| crystal | symmetry | system | functional | remark | result | experiment |
|---|---|---|---|---|---|---|
| rhombohedral Li2CdZnP2 | R3m | (0001) plane strained biaxially by -1% | PET-OMAD-S (machine-learned potential) | - | volume 16.5 Å³/atom | - |
| tetragonal BaIrAgIn2 | I4mm | - | DFT-PBEsol | - | volume 24.4 Å³/atom | - |
| monoclinic Co3Ni4Ag | P2/m | - | SevenNet-0 (machine-learned potential) | - | bulk modulus 186 GPa | - |
| cubic TaVCo4 | F-43m | - | MACE-MPA-0 (machine-learned potential) | - | shear modulus (Hill average) 65.33 GPa; Young's modulus (Hill average) 176.1 GPa; elastic constant C11 275.7 GPa; elastic constant C12 150.9 GPa; elastic constant C44 67.35 GPa | - |
| TaWCo6 | P4/mmm | -0.8% biaxial strain in the (001) plane | DFT (r2SCAN) | - | volume 11.4 Å³/atom | - |
| tetragonal Sr2SnTiO6 | P4/mmm | relaxed from P4mm | DFT-PBE | doubtful: it includes the strain energy of another functional's geometry | formation energy -2.63 eV/atom | - |
| TaNbVN3 | P-6 | -4.5% biaxial strain in the (0001) plane | DFT-PBE | doubtful: the k-mesh, or the interpolation on it, may be too coarse | density of states within about 0.2 eV of the Fermi level 0.196 states/eV per atom | - |
| trigonal Sn3Pb3Si2 | P3m1 | - | DFT-PBEsol | - | calculated band gap 0.00 eV | - |
| zinc-blende CdSe | F-43m | - | DFT-PBE | - | volume 29.9 Å³/atom | CdSe (P63mc): volume = 28.05 Å³/atom (diffraction) |
| tetragonal TiNiCuAl | P4mm | (001) plane strained biaxially by -1.2% | WC | - | net magnetic moment 0.11 μB/atom | - |
| cubic Pb2SnZrO6 | Fm-3m | - | DFT-PBEsol | - | calculated smallest direct gap 2.483 eV | - |
| orthorhombic Pb3ZrTi2O9 | Pmm2 | (001) plane strained biaxially by -1% | DFT-PBEsol | - | calculated band gap 2.06 eV | - |